DFT results

PBE gives a neutral missing sodium atom (VNa) (site 4 of 4) in Na6Cl5Br [No. 10] (24-atom simulation cell, with respect to the elemental phases) a formation energy of 4.61 eV.
PBE+D3(BJ) predicts that a two-dimensional (2D) nanosheet of ZrSSe [No. 156] (5-layer) has a cleavage energy of 0.47 J/m².
r2SCAN predicts that tin incorporated on the antimony sublattice (SnSb) in InGaAsSb [No. 160] (substituted fraction x = 1/7) has a substitutional energy of 0.85 eV.
r2SCAN gives Y2BiSb3O8Br2 [No. 107] a heat of formation of -2.19 eV atom⁻¹.
LDA predicts that the (110) zinc-blende HfC surface (d_slab = 14.3 Å) (remark: doubtful: it includes the strain energy of another functional's geometry) has a surface energy σ of 2.24 J/m². In the lab, HfC (phase not stated) shows a mean surface energy of 2.13 J/m² (1723 K, multiphase equilibrium).
PBE gives the (10-10) WZ InP surface (d_slab = 3.6 Å) an ionization potential (IP) of 5.20 eV. Experiment gives InP (phase not stated) an ionisation energy of 5.69 eV (photothreshold).
PBEsol gives a neutral Ta-on-Co antisite (site 1 of 2) in TaMoCo3Ni3 [Amm2] (32-atom cell, from the pure elements) a formation energy of 1.46 eV.
PBEsol gives a neutral germanium antisite on the silicon site (GeSi) (next to 5 Si and 5 W) in W3Ge2Si4 [No. 42] (27 atoms/cell) a near-Fermi-level density of states (DOS, window half-width ≈ 0.4 eV) of 0.186 states/eV per atom.
PBE gives lead incorporated on the aluminum sublattice (PbAl) (next to 6 Al and 6 Ti) in HfGa2-type TiAl2 (substituted fraction x = 1/16) a substitutional energy of 1.66 eV.
PBE predicts that the (110) LaO surface [No. 225] (d_slab = 9.0 Å) has a workfunction of 2.37 eV.
PBE+D3(BJ) predicts that a sheet of MoSSe [P63mc] (1 layer) has a cleavage energy of 0.57 J/m².
r2SCAN gives a (001)-oriented slab of SnO2 (with a thickness of about 8 Å) a computed band-gap energy of 1.00 eV.
BLYP predicts that molybdenum incorporated on the iron sublattice (MoFe) in LiFeP [No. 129] (substituted fraction x = 1/8) has a near-Fermi-level density of states (DOS, window half-width ≈ 0.4 eV) of 0.555 states/eV per atom, a degree of spin polarisation around EF of -13.57 %, a M_tot per cell of 2.214 μB and a maximum local spin moment of 0.520 μB.
PBE gives the (010) Ni2GeSi surface [No. 11] (d_slab = 5.1 Å) a ⟨dNN⟩ of 2.284 Å, a separation of the film's two opposite outermost atomic planes of 3.507 Å and a shortest interatomic distance of 2.255 Å.
PW91 gives carbon incorporated on the boron sublattice (CB) in BAs [No. 119] (-0.8% equibiaxial strain parallel to (001), C doping level 6.25%) (remark: doubtful) a M_tot per cell of 0.000 μB and a maximum local spin moment of 0.000 μB.
PW91 gives Cu3Au-type MnPt3 a net magnetic moment μ of 1.07 μ_B/atom. Experiment gives it a saturation moment per atom of 1.03 μB (Cu3Au type, 77 K).
PBE gives the (10-11) rhombohedral Al4C3 surface (d_slab = 5.8 Å) a ⟨dNN⟩ of 1.938 Å, a separation of the film's two opposite outermost atomic planes of 4.052 Å and a shortest interatomic distance of 1.875 Å.
PBE predicts that a (110) film of KCl (about 11 Å thick) has an ionization potential (IP) of 5.77 eV.
PBE predicts that the (100) TiPtSi2 surface [No. 31] (d_slab = 3.6 Å) has an electron affinity (EA) of 3.83 eV.
PBEsol predicts that the (100) ThBi2 surface [No. 129] (d_slab = 11.3 Å) has a surface energy σ of 1.01 J/m².
PBEsol gives Ge2SnSiO8 [Immm] an effective mass of electrons of 0.25 m0.
PBE gives a (10-10) film of Pd (about 14 Å thick, with Ag for the outermost Pd) a near-Fermi-level density of states (DOS, window half-width ≈ 0.2 eV) of 1.861 states/eV per atom.
MACE-MPA-0 (machine-learned potential) predicts that a neutral lithium antisite on the zirconium site (LiZr) in LiYHfZr [No. 156] (36-atom simulation cell, with respect to the elemental phases) has a formation energy of 0.85 eV.
MACE-MPA-0 (machine-learned potential) predicts that SnGeSeTe [No. 160] has a VRH shear modulus G of 13.57 GPa, a modulus of elasticity (Hill average) of 35.11 GPa, a Poisson's ratio (Hill) of 0.294, a longitudinal wave velocity of the polycrystalline aggregate of 2.838 km s⁻¹, a transverse sound velocity vt of the polycrystalline aggregate of 1.533 km s⁻¹ and a Debye temperature from elastic constants of 166.6 K.
PBE+D3(BJ) gives Cu3MgCd2P4 [No. 111] a near-Fermi-level density of states (DOS, window half-width ≈ 0.4 eV) of 0.461 states/eV per atom.
PBE gives the (100) SnBi surface [No. 119] (d_slab = 15.5 Å) a ⟨dNN⟩ of 3.165 Å, a separation of the film's two opposite outermost atomic planes of 12.93 Å and a shortest interatomic distance of 3.151 Å.
r²SCAN+D3(BJ) gives a two-dimensional (2D) nanosheet of Sb2Se2Te [No. 166] (1-layer) an ionization potential (IP) of 5.59 eV.
PBEsol gives the (100) Li2CaGeO4 surface [No. 121] (d_slab = 12.8 Å) a surface energy σ of 1.04 J/m².
HSE06@PBE predicts that the (101) surface of TlGaTe2 [I4/mcm] (7.9 Å film) has a computed band-gap energy of 1.33 eV. Measurements on bulk TlGaTe2 (I4/mcm) find a band gap of 0.84 eV (thermal gap from electrical transport).
HSE06@PBE gives the (010) BiSI surface [No. 62] (d_slab = 4.2 Å) an ionization potential (IP) of 6.86 eV. In the lab, BiSI (Pnma) shows an ionisation energy of 6.1 eV (approximate; BiOI contamination observed on sample surface).
r2SCAN predicts that HfSSe [No. 156] (remark: doubtful: it includes the strain energy of another functional's geometry) has a heat of formation of -1.68 eV atom⁻¹.
PBE+D3(BJ) predicts that a two-dimensional (2D) nanosheet of TiSSe [No. 186] (5-layer) has a cleavage energy of 0.50 J/m².